First-principles data

Crystal & Symmetry & Case & Theory & Remark & Result & observed \\
\hline
AlCOSc & P6₃mc & - & optB86b-vdW & - & density 3.57 g/cm³; energy above competing phases -32 meV/atom & - \\
V3Zn2N & P4132 & - & DFT-r2SCAN & - & width of the hyperbolic range of photon energy 0.00 eV; chroma C* 2; lightness L* 77.5; redness a* 2; yellowness b* 0.0; share of sunlight that a flat surface absorbs 42 % & - \\
PbSe₃ & P2₁/m & - & r2SCAN+rVV10 & - & shear modulus 10 GPa; Young's modulus 25 GPa & - \\
monoclinic Nb6C5 & C2/m & - & DFT-r2SCAN & - & phonon-limited resistivity at 300 K along the best direction in r2SCAN 28.55 μΩ cm; product of density and phonon-limited resistivity at 300 K 263.4 μΩ cm g/cm³ & - \\
TeV₃ & Pm3̄n & - & DFT-r2SCAN & - & formation energy -0.2 eV/atom & - \\
AsInSeZn & Pmn2₁ & donors: 5, acceptors: 5, bias: 0.3 & HSE06 with spin-orbit coupling, on the junction's k-mesh & - & computed band gap of the junction's crystal, with spin-orbit coupling 1.04 eV & - \\
Ge₃Ni₂Sc₂ & Cmcm & - & DFT-r2SCAN & - & magnetic moment 0.0 μB/atom & - \\
SiTe2 & Ibam & - & r2SCAN+rVV10 & - & density 4.54 g/cm³; energy above competing phases 32 meV/atom; cohesive energy 3.33 eV/atom & SiTe2 (phase not stated): density 4.39 g/cm³ \\
LiSb₄Se₇ & P3̄m1 & gap: HSE06 & r2SCAN+rVV10, with independent particles & - & thickness for an optical density of 3 at 193 nm 63 nm; film's refractive index n at 193 nm 0.84; film's extinction coefficient k at 193 nm 1.83 & - \\
Ag₂Ba₆Ni & Amm2 & - & r2SCAN+rVV10 & the magnetic order is undecided & magnetic moment 0.1 μB/atom & - \\
BaCuLaTe₃ & Pnma & - & DFT-r2SCAN & - & formation energy -1.5 eV/atom & - \\
Li₂Si & R3̄m & - & DFT-r2SCAN & - & computed band gap 0.0 eV & - \\
alpha-PTa₃ & - & - & r2SCAN, from the optical spectrum & - & plasma energy of the free electrons 2.25 eV & - \\
Nd2SnTe & I41/amd & - & DFT-HSE06 & - & density 6.84 g/cm³; energy above competing phases 4 meV/atom & - \\
Na3Ag3W2O6F6 & R-3 & - & DFT-r2SCAN & - & computed Kane energy of the transition across the least direct gap 0.00 eV & - \\
Bi₃Te₆Y & R3m & - & phonons at Γ and the response to a field (r2SCAN+rVV10) & - & static permittivity, as AMSET was given it 49.5; polar phonon's effective energy 15 meV & - \\
Y4BiTe3 & I4/mmm & - & r2SCAN+D4 & - & ratio of the second-greatest to the greatest of the three principal plasma energies 1; share of sunlight that a flat surface absorbs 52 % & - \\
m = 4 monophosphate tungsten bronze O₈PW₂ & - & - & DFT-r2SCAN & - & shear modulus 81 GPa; Young's modulus 194 GPa & - \\
CeHf₃O₈ & P1 & - & DFT-r2SCAN & - & share of the positive part of the expansion at 300 K that modes with a negative Grüneisen parameter cancel, by r2SCAN 0.00 %; mean linear thermal expansion at 300 K in the full quasi-harmonic approximation by r2SCAN 7.9 10⁻⁶/K; highest thermal expansion in any direction at 300 K by r2SCAN 10.6 10⁻⁶/K; lowest thermal expansion in any direction at 300 K by r2SCAN 4.8 10⁻⁶/K; thermal expansion along the least expanding axis at 300 K by r2SCAN 4.8 10⁻⁶/K; spread of the thermal expansion among the three axes at 300 K by r2SCAN 5.77 10⁻⁶/K & - \\
Pd₅Sc₆ & Immm & - & r2SCAN+DMFT at 600 K with a fixed double counting & with mostly assumed scattering & paramagnet's electronic thermal conductivity at 600 K by DMFT 30.3 W/(m K) & - \\
CuKTe & P6₃/mmc & - & DFT-HSE06 & - & volume 29 Å³/atom & volume 28.57 Å³/atom (diffraction) \\
Ca3WO6 & R-3 & element: O & harmonic phonons in HSE06 (as a correction to r2SCAN's) & - & lowest optical phonon at Γ (negative if imaginary) by HSE06 104 cm⁻¹; highest phonon at Γ without the LO shift by HSE06 828 cm⁻¹; lowest phonon among the waves that double the cell (negative if imaginary) by HSE06 72 cm⁻¹; most imaginary phonon (negative, or 0 if there is none) by HSE06 0 cm⁻¹; top of the phonon spectrum by HSE06 833 cm⁻¹; mean phonon frequency by HSE06 347 cm⁻¹ & Ca3WO6 (P21/c): highest zone-centre phonon 811 cm⁻¹ (powder, Raman) \\
AuIrPt₂ & P4/mmm & - & DFT-r2SCAN & - & density 20.77 g/cm³; energy above competing phases 92 meV/atom; cohesive energy 5.36 eV/atom; states at Fermi level 1.03 per eV per atom & - \\
chalcopyrite As₂CdSi & I4̄2d & temperature: 300, mass of: Cd, mass: 24.3 & Boltzmann equation in r2SCAN, with Cd's mass set to 24.3 & - & mean lattice thermal conductivity at 300 K by the Boltzmann equation in r2SCAN, with one element's mass changed 16.65 W/(m K); lattice thermal conductivity in its best direction at 300 K by the Boltzmann equation in r2SCAN, with one element's mass changed 17.39 W/(m K); lattice thermal conductivity in its worst direction at 300 K by the Boltzmann equation in r2SCAN, with one element's mass changed 15.18 W/(m K); ratio of the best direction's lattice thermal conductivity to the worst's at 300 K by the Boltzmann equation in r2SCAN, with one element's mass changed 1.15; mean lattice thermal conductivity with one isotope of each element at 300 K by the Boltzmann equation in r2SCAN, with one element's mass changed 16.75 W/(m K); mean width of the phonons, as a share of their frequency, at 300 K by the Boltzmann equation in r2SCAN, with one element's mass changed 0.66 % & - \\